Calculations on a palladium atom occupying a germanium lattice site (PdGe) in stannite CdCu2GeSe4 (1 in 5) with PBEsol+DMFT yield a largest local d moment surviving at long times in the paramagnet of 0.063 μ_B and a largest instantaneous d-shell moment m_inst of 0.648 μ_B.
With r²SCAN, we obtain for a ruthenium atom occupying a titanium lattice site (RuTi) in trigonal PdTiGe [P31m, no. 157] (1 in 9) a DOS near E_F (about ±0.4 eV) of 0.658 states/eV per atom.
With r²SCAN, we obtain for a cobalt atom occupying a nickel lattice site (CoNi) (next to 12 Ni) in cubic ZnNi7 [Fm-3m, no. 225] (1 in 28) a DOS near E_F (about ±0.4 eV) of 0.945 states/eV per atom, an electron spin polarization in an energy window around E_F of -64.23 %, a net spin magnetisation per cell of 18.22 μ_B and a highest spin moment of any atom of 2.071 μ_B.
Calculations on trigonal Al2CuNiCo [P3m1, no. 156] with r²SCAN yield a DOS near E_F (about ±0.4 eV) of 0.571 states/eV per atom.
With GGA-PBEsol, we obtain for a neutral nickel-site vacancy (v_Ni) (site 2 of 5) in tetragonal Ni14VSi [P4/mmm, no. 123] (32-atom cell) a DOS near E_F (about ±0.4 eV) of 1.317 states/eV per atom, an electron spin polarization in an energy window around E_F of -31.60 %, a net spin magnetisation per cell of 8.179 μ_B and a highest spin moment of any atom of 0.533 μ_B.
Calculations on a titanium atom occupying a zirconium lattice site (TiZr) (7-fold site) in hexagonal Sn4Zr5 [P63/mcm, no. 193] (1 in 20) with HSE yield a DOS near E_F (about ±0.4 eV) of 0.447 states/eV per atom.
Calculations on Au substituting for Zr in ZrO2 [P42/nmc] (1 in 16) with r²SCAN yield a substitution energy E_sub of 12.74 eV.
With HSE06@PBE, we obtain for tetragonal CdCsBrCl2 [P4/mmm, no. 123] a theoretical band gap E_g of 2.41 eV.
With r²SCAN, we obtain for the (11-20) surface of Au3Cu [R-3m] (7.1 Å film) a surface energy γ of 1.19 J/m^2.
Calculations on tetragonal Cr2ScYO8 [I-4m2, no. 119] with GGA-PBEsol (remark: without LO-TO splitting) yield a highest Γ-point phonon frequency of 891 cm^-1.
Calculations on Zn substituting for Mn in Ac2MnNiO6 [C2/m] (1 in 4) with HSE yield a theoretical electronic gap between occupied and empty levels of 0.680 eV, a net spin magnetisation per cell of 15 μ_B and a highest spin moment of any atom of 2.846 μ_B.
Calculations on monoclinic ordered Sc0.2In0.8N [Cm, no. 8] with HSE yield a volume per atom of 15.2 Å³/atom.
Calculations on ZnPb3Se4 [Pm-3m] with GGA-PBEsol yield a compression modulus of 56 GPa.
With GGA-PBEsol, we obtain for a palladium atom occupying an iridium lattice site (PdIr) in cubic ZnIr2Zr [Fm-3m, no. 225] (1 in 16) a DOS near E_F (about ±0.4 eV) of 0.314 states/eV per atom.
With r2SCAN+SOC, we obtain for Lu substituting for Nb (next to 5 Au and 9 Nb) in Nb3Au2 [I4/mmm] (1 in 15) a substitution energy E_sub of -0.30 eV.
Calculations on the (11-20) surface of Sc2NS [P63/mmc] (6.6 Å film) with GGA-PBEsol yield a surface energy γ of 1.77 J/m^2.
With r²SCAN, we obtain for a neutral Ti vacancy (site 1 of 2) in Ti3NTe [Cmcm] (30-atom cell) a DOS near E_F (about ±0.4 eV) of 0.677 states/eV per atom.
Calculations on a neutral hafnium-site vacancy (VHf) (site 1 of 2) in hexagonal Hf3YN4 [P63/mmc, no. 194] (48-atom cell, from the pure elements) with MACE-MPA-0 (machine-learned potential) yield a defect formation enthalpy ΔH_f of 2.18 eV.
Calculations on hexagonal PdCo3 [P-6m2, no. 187] with EAM (force field) yield a volume per atom of 12.2 Å³/atom.
Calculations on a neutral zirconium-site vacancy (VZr) in tetragonal PdNb2Zr2 [I4/mmm, no. 139] (25-atom cell) with rSCAN yield a DOS near E_F (about ±0.4 eV) of 0.903 states/eV per atom.
With r2SCAN+SOC, we obtain for the (110) face of cubic GaAu2Zr [Fm-3m, no. 225] (7.0 Å film) an E_vac − E_F of 4.44 eV.
With GGA-PBEsol, we obtain for the (101) face of tetragonal Ru5TaSi4 [P4/mmm, no. 123] (8.6 Å film) (remark: doubtful) a DOS near E_F (about ±0.2 eV) of 0.509 states/eV per atom.
With PET-OMat-S (machine-learned potential), we obtain for a neutral bromine-on-thallium antisite defect (BrTl) in tetragonal PdTl2Br4 [P4/mmm, no. 123] (28-atom cell, from the pure elements) a defect formation enthalpy ΔH_f of 2.75 eV.
Calculations on a manganese atom occupying a ruthenium lattice site (MnRu) (next to 3 Al, 1 Co, 7 Cu and 3 Ru) in rhombohedral AlCu4CoRu2 [R3m, no. 160] (1 in 8) with LDA (remark: doubtful: it includes the strain energy of another functional's geometry) yield a substitution energy E_sub of 0.22 eV.
With GGA-PBEsol, we obtain for a cobalt atom occupying a copper lattice site (CoCu) (site 2 of 2) in triclinic Zn10Cu2Mg [P-1, no. 2] (1 in 4) a DOS near E_F (about ±0.4 eV) of 0.313 states/eV per atom.
Calculations on a copper atom occupying a nickel lattice site (CuNi) in cubic CdNi4Yb [F-43m, no. 216] (1 in 16) with r²SCAN (remark: doubtful; 4f moments left out) yield a net spin magnetisation per cell of 5.002 μ_B.
In experiments on AuTi (Pmma), the ordered moment is 0.15 μB (orthorhombic Pmma, for Ti, neutron diffraction). Calculations on B19 AuTi [Pmma, no. 51] with HSE yield a DOS near E_F (about ±0.4 eV) of 0.529 states/eV per atom, an electron spin polarization in an energy window around E_F of -4.85 % and a highest spin moment of any atom of 1.112 μ_B.
Calculations on the (110) face of cubic AlFeRuTa [F-43m, no. 216] (4.2 Å film) with GGA-PBEsol yield a highest spin moment of any atom of 0.586 μ_B.
With r²SCAN, we obtain for B3 MgS a polycrystalline shear modulus in the Voigt-Reuss-Hill approximation of 21.51 GPa, an isotropic Young's modulus in the Voigt–Reuss–Hill (VRH) scheme of 57.74 GPa, a single-crystal elastic constant C11 of 76.40 GPa, a single-crystal elastic constant C12 of 53.27 GPa, a single-crystal elastic constant C44 of 32.54 GPa and an isotropic Poisson ratio (VRH) of 0.342.
With r²SCAN, we obtain for a neutral indium-on-tin antisite defect (InSn) in orthorhombic Sn2InNi8 [Immm, no. 71] (33-atom cell) an average outward breathing displacement of the defect's nearest neighbours of 0.009 Å and a greatest distance moved by any host atom of 0.049 Å.
Calculations on TiRh2 [Pnma] with HSE12s yield a theoretical band gap E_g of 0.00 eV.
With N12-SX, we obtain for a (11-20) film of KZnP (about 8 Å thick, with Cs for the outermost K) a valence band maximum below the vacuum level of 3.25 eV.